* lanthanum molybdenum oxide La3MoO7 (Cmcm): r2SCAN+U shifted to the HSE06 gap refractive index along the a axis at 589 nm 2.31, b-axis refractive index at 589 nm 2.23, refractive index n in the crystallographic c direction at λ = 589 nm 2.20
* CaO6SeTi (P-31c): DFT (r2SCAN) energy offset between the first and second valence bands 0.00 eV
* ordered TlBr0.2Cl0.8 (R-3m): r2SCAN+rVV10 energy offset between the first and second valence bands 0.38 eV
* YCu4P3 (P4/nmm): DFT (r2SCAN) rigidity modulus 47.0 GPa, tensile modulus 125 GPa, Poisson's ratio ν 0.33, volumetric mass density 6.20 g/cm^3, modulus of hydrostatic compression 121 GPa, universal anisotropy index A^U 1.4
* double perovskite Ca2InO6Sb: DFT (r2SCAN) calculated minimum vertical gap between the valence and conduction bands 3.27 eV, calculated band gap in the presence of spin-orbit coupling 3.16 eV [experiment: band gap 4.5 eV (powder, diffuse reflectance)]
* MoO7Te2 (P21/c): DFT (r2SCAN) bandgap pressure coefficient α_P -49.8 meV/GPa, calculated dE_g/d ln V 1.31 eV, calculated volume deformation potential of the minimum direct band gap 0.93 eV, modulus of hydrostatic compression 26.3 GPa
* C14H14N4O4Zn (Cc): r2SCAN+rVV10 average Bader charge of Zn 1.31 e, average Bader charge of C 0.46 e, average Bader charge of O -1.27 e, average Bader charge of N -1.13 e, average Bader charge of H 0.13 e
* potassium titanium fluoride K2TiF5 (Pnma): r2SCAN+U ⟨V_Bader⟩(K) 18.7 Å^3, ⟨V_Bader⟩(Ti) 8.1 Å^3, ⟨V_Bader⟩(F) 15.2 Å^3
* CaFe5As3 (P21/m): DFT (r2SCAN) shortest Fe–As bond length 2.40 Å, shortest Ca–As bond length 2.90 Å
* Ca4Rh9Ga5 intermetallic (R-3m): DFT (r2SCAN) interband part of Im ε(ω) at a photon energy of 0.5 eV 74, interband part of Im ε(ω) at a photon energy of 0.75 eV 58, interband part of Im ε(ω) at a photon energy of 1 eV 46, interband part of Im ε(ω) at a photon energy of 1.25 eV 36, interband part of Im ε(ω) at a photon energy of 1.5 eV 29, interband part of Im ε(ω) at a photon energy of 2 eV 19
* SnP (I4mm): DFT (r2SCAN) plasma energy ħω_p 7.41 eV, root mean square (RMS) electron velocity on the Fermi surface 13.9 ×10⁵ m/s, product of resistivity and mean free path 12.7 ×10⁻¹⁶ Ω m², lowest plasma frequency ω_p 2.88 eV, maximum plasma frequency 8.85 eV, product of bulk resistivity and mean free path (ρ_0λ) along the optimal axis 8.98 ×10⁻¹⁶ Ω m²
* calcium gold fluoride CaAu2F8 (Pnnm): DFT (r2SCAN) c-axis hole effective mass 6.6 m_e, effective hole mass parallel to b 17 m_e, a-axis hole effective mass 30 m_e